We ran r2SCAN+rVV10 on Mo1 Si6 W2 [C222] (uniaxial strain ∥ [001]: -1.5%) and found that its E_strain is 3.708 meV atom⁻¹ and its uniaxial normal stress (compression negative) is -6.059 GPa.

We ran PET-OMat-S (machine-learned potential) on TiCrB [P-62m] and found that its Hill-averaged shear modulus GH is 120.1 GPa, its Hill-averaged Young's modulus is 301.1 GPa, its stiffness matrix element C11 is 365.9 GPa, its stiffness matrix element C12 is 129.9 GPa, its stiffness matrix element C13 is 134.9 GPa and its stiffness matrix element C33 is 303.9 GPa.

We ran RPBE+SOC on rock-salt NbC [Fm-3m] and found that its calculated bandgap is 0.00 eV. Measurements on it find a band gap of 0 eV (a metal, no gap).

When ordered Cd0.5Zn0.5S [P-4m2] is calculated with LDA, the average volume per atom is 21.4 Å³/atom.